First-principles data

## Na1 O2 S1 V1 (space group P4/mmm, #123)
r2SCAN meta-GGA results
remark: doubtful
electronic density of states near the Fermi level (within about 0.2 eV): 0.068 states/eV per atom

## Al2 Ba1 Ca3 Nb2 O12 (space group I4mm, #107)
DFT (PBEsol) results
remark: without LO-TO splitting
highest optical phonon frequency at Γ: 959 cm-1

## Bi1 Sb1 Se3 (space group C2, #5)
WC results
V/N: 26.7 Å³ per atom

## silver indium vanadium oxide AgInV<sub>2</sub>O<sub>6</sub> (space group P4/mmm, #123)
rSCAN results
remark: doubtful
largest local spin magnetic moment μ<sub>spin</sub>: 0.753 μB

## baddeleyite-type hafnium oxide
r2SCAN meta-GGA results
V/N: 11.4 Å³ per atom
observed: volume 11.53 Å³/atom (diffraction)

## Li3LaBi2 (space group P-3m1), -1% biaxial strain in the (0001) plane
DFT (PBEsol) results
unit-cell edge length a: 4.640 Å
lattice constant c: 7.497 Å
ρ: 6.863 g cm⁻³
mean distance to the closest neighbouring atom: 2.885 Å
shortest La–X distance (X in the first shell): 3.295 Å
longest La–neighbour distance in the first coordination sphere: 3.783 Å
observed: unstrained Li3LaBi2 (P-3m1): a = 4.701, c = 7.543 Å (200 K, diffraction)

## CoCuAl (space group P3m1)
PET-OMat-S (machine-learned potential) results
V/N: 12.4 Å³ per atom

## hafnium zirconium titanium oxide HfZrTi<sub>2</sub>O<sub>8</sub> (space group C222, #21)
SevenNet-0 (machine-learned potential) results
formation energy: -3.25 eV atom⁻¹

## cadmium mercury beryllium telluride CdHgBeTe<sub>3</sub> (space group P3m1, #156)
PBE+D3(BJ) results
hole effective mass m<sub>h</sub>* harmonically averaged over directions: 0.138 mₑ

## Ge2 Si2 Ti1 V1 (space group F222, #22)
r2SCAN meta-GGA results
electronic density of states near the Fermi level (within about 0.2 eV): 0.340 states/eV per atom

## dyscrasite (Ag<sub>3</sub>Sb) (space group Pmm2, #25)
DFT (PBEsol) results
electronic density of states near the Fermi level (within about 0.2 eV): 0.293 states/eV per atom
mean magnitude of the group velocity on the Fermi surface: 8.845 10⁵ m/s

## lanthanum silicide La<sub>3</sub>Si<sub>2</sub> (space group P4/mbm, #127), -2.4% (001) biaxial strain
SCAN results
electronic density of states near the Fermi level (within about 0.2 eV): 0.970 states/eV per atom

## ordered W<sub>0.75</sub>Mo<sub>0.25</sub>O<sub>3</sub> (space group Pmm2, #25), -1.6% (001) biaxial strain
DFT (PBEsol) results
computed E<sub>g</sub> (direct): 0.335 eV

## Cu2 In2 S1 Se3 (space group C2, #5)
DFT-LDA results
formation energy: -0.45 eV atom⁻¹

## As2SeTe2 (space group R-3m)
PBE+D3 results
remark: doubtful: the gap is so narrow that the bands may be inverted
electron effective mass: 0.07 mₑ

## CaMg2AsBi (space group P3m1)
DFT (PBE) results
formation energy: -0.72 eV atom⁻¹

## Li<sub>6</sub>CoPb<sub>2</sub> intermetallic (space group P-62m, #189)
DFT (PBEsol) results
net magnetic moment μ: 0.09 μB/atom

## La2HgPbSi2 (space group Imm2)
rSCAN results
electronic density of states near the Fermi level (within about 0.2 eV): 0.346 states/eV per atom

## ordered Hf<sub>0.5</sub>Ti<sub>0.5</sub>Ge (space group Pmmn, #59)
revPBE results
electronic density of states near the Fermi level (within about 0.4 eV): 0.501 states/eV per atom

## monoclinic niobium ditelluride, -0.8% (001) biaxial strain
r²SCAN+D3(BJ) results
longest Te–neighbour distance in the first coordination sphere: 2.913 Å
strain along the (001) plane normal: 0.333 %

## Fe2Co2Pd3Ni (space group P2/m)
PET-OMat-S (machine-learned potential) results
V/N: 13.0 Å³ per atom

## hafnium molybdenum nitride Hf<sub>2</sub>MoN<sub>3</sub> (space group P-3m1, #164), at the lattice parameters of Ti<sub>2</sub>MoN<sub>3</sub>
DFT (PBE) results
electronic density of states near the Fermi level (within about 0.2 eV): 0.334 states/eV per atom

## TiMoRh3Co3 (space group P4mm)
SCAN results
remark: doubtful: it includes the strain energy of another functional's geometry
formation energy: -0.26 eV atom⁻¹

## Fe<sub>4</sub>CoPdNi<sub>2</sub> intermetallic (space group Amm2, #38)
PET-OMat-S (machine-learned potential) results
isotropic shear modulus μ (Hill approximation): 52.32 GPa
VRH-averaged elastic modulus E: 140.7 GPa